First-principles data

DFT-r2SCAN predicts that Hf<sub>2</sub>IrIn (P4/mmm) has an interband contribution to ε<sub>2</sub> at 3 eV of 17 and an interband contribution to ε<sub>2</sub> at 5 eV of 14. DFT-r2SCAN predicts that VWP<sub>2</sub> (P-3m1) has an occupation n_3d per V atom of 4.2, a mean energy of the filled vanadium 3d states measured from the Fermi level of -2.42 eV, an occupation n_5d per W atom of 5.2, a mean energy of the filled tungsten 5d states measured from the Fermi level of -3.61 eV, an occupation n_3p per P atom of 3.5 and a mean energy of the filled phosphorus 3p states measured from the Fermi level of -4.86 eV. r²SCAN+U gives CuMnNp<sub>2</sub>O<sub>8</sub> (P-1) an average Bader volume of Cu of 9.7 Å^3, an average Bader volume of Mn of 8.6 Å^3, an average Bader volume of Np of 14.7 Å^3 and an average Bader volume of O of 12.7 Å^3. DFT-r2SCAN gives KNaEuNbO5 (P4/nmm) a ratio of bulk modulus to shear modulus of 2.00, a v<sub>l</sub> of 5.34 km/s, a shear wave velocity of 2.92 km/s, a Debye velocity of 3.26 km/s, a T<sub>Debye</sub> of 396 K and a κ<sub>L</sub>,min of 1.0 W m-1 K-1. r²SCAN+rVV10 gives Sn<sub>5</sub>Se<sub>4</sub>S (I4/mmm) a DOS at E<sub>F</sub> of 0.013 per eV per atom. DFT-r2SCAN predicts that Y<sub>2</sub>GaSn<sub>2</sub> (C2/m) has an avg. Bader charge (Y) of 1.55 e, an avg. Bader charge (Ga) of -0.74 e and an avg. Bader charge (Sn) of -1.18 e. DFT-r2SCAN predicts that Hf<sub>3</sub>Zr<sub>2</sub>Ge<sub>4</sub> (P2<sub>1</sub>/c) has an occupation n_5d per Hf atom of 3.2, a mean energy of the filled hafnium 5d states measured from the Fermi level of -2.27 eV, an occupation n_4d per Zr atom of 3.1, a mean energy of the filled zirconium 4d states measured from the Fermi level of -1.94 eV, an occupation n_4s per Ge atom of 1.3 and a mean energy of the filled germanium 4s states measured from the Fermi level of -9.17 eV. DFT-r2SCAN predicts that ScMg3Cu4 (P4/mmm) has a bulk modulus of 80 GPa. DFT-r2SCAN predicts that Nb<sub>2</sub>Te<sub>4</sub>O<sub>13</sub> (P-1) has a ratio of bulk modulus to shear modulus of 1.24, a v<sub>l</sub> of 4.14 km/s, a shear wave velocity of 2.58 km/s, a Debye velocity of 2.84 km/s, a T<sub>Debye</sub> of 345 K and a κ<sub>L</sub>,min of 0.86 W m-1 K-1. DFT-r2SCAN predicts that ω-zirconium (P6/mmm) has a bulk modulus of 97 GPa. Measurements on Zr (P6/mmm) find a bulk modulus of 104 GPa (ultrasonic interferometry at 6.9-10.9 GPa). DFT-r2SCAN predicts that SrRh<sub>4</sub>As<sub>3</sub> (P4/mmm) has a lightness (L*) of 77, a CIE 1976 a* coordinate of 1, a CIE 1976 b* coordinate of 3 and a C*<sub>ab</sub> of 3. r²SCAN+rVV10 gives C<sub>16</sub>H<sub>14</sub>K<sub>2</sub>N<sub>6</sub>O<sub>5</sub> (C2) an occupation n_3p per K atom of 6.0, a K 3p-band center vs. VBM (occupied states) of -11.20 eV, an occupation n_2p per C atom of 2.7, a C 2p-band center vs. VBM (occupied states) of -4.97 eV, an occupation n_2p per O atom of 4.8 and an O 2p-band center vs. VBM (occupied states) of -2.72 eV.